SrPtH4 [Immm], +1.12% shear strain between [001] and [100] by LDA → theoretical smallest direct gap 1.770 eV
Fe2Si8As3P5 [P1], P1 order with 42% unlike pairs by HSE06 → theoretical smallest direct gap 1.973 eV, energy relative to the P1 order with 58% unlike pairs -0.116 meV/atom
CdGa4As4Se [Cm], on the lattice of CdGa4P4Se by B3LYP → theoretical smallest direct gap 2.049 eV
CsTaCl6 [F-43m] by SCAN → theoretical smallest direct gap 3.163 eV
BeAg2GeTe3S [P1] by HSE06 → theoretical smallest direct gap 1.521 eV, median energy of the optical transitions 4.889 eV
C14H8S2 [P21/c], at 2 GPa by GW (G0W0 from PBEsol) → theoretical smallest direct gap 3.772 eV
BeTiIrGa [F-43m] by SCAN → theoretical smallest direct gap 0.924 eV
Zn4AlGaO7 [P63/mmc] by LC-ωPBE → theoretical smallest direct gap 8.790 eV
K7AgO4 [Imm2] by HSE06 → theoretical smallest direct gap 1.653 eV
Sr2ZrHfO6 [Fm-3m] by HISS → theoretical smallest direct gap 5.923 eV
orthorhombic CaTiO3 by PBEsol → theoretical smallest direct gap 2.428 eV; vs experimental value: smallest direct gap 3.5 eV (orthorhombic perovskite, Gamma-Gamma, approximate)
Cu2ZnGeS3Te [P1], at 6 GPa by HSE06 → theoretical smallest direct gap 1.208 eV
SnTiPt2Se8 [P2/m] by r²SCAN+rVV10 (remark: doubtful: the gap is so narrow that the bands may be crossed or inverted) → theoretical smallest direct gap 0.465 eV
Ca2Se3 [P-1] by HSE06 → theoretical smallest direct gap 1.756 eV, shear modulus (Hill average) 19.67 GPa, Young's modulus (Hill average) 51.70 GPa, Poisson's ratio (Hill average) 0.315, longitudinal speed of sound in a polycrystal 4.280 km/s, transverse speed of sound in a polycrystal 2.227 km/s
LiAlSe2 [I-42d] by HSE06 → theoretical smallest direct gap 3.938 eV, hole mass (harmonic mean over directions) 0.556 m_e; vs experimental value: LiAlSe2 (Pna21): band gap 3.6 eV (powder, optical band gap)
Zr2Sn2S5Se3 [P3m1], at 2 GPa by revTPSS → theoretical smallest direct gap 1.304 eV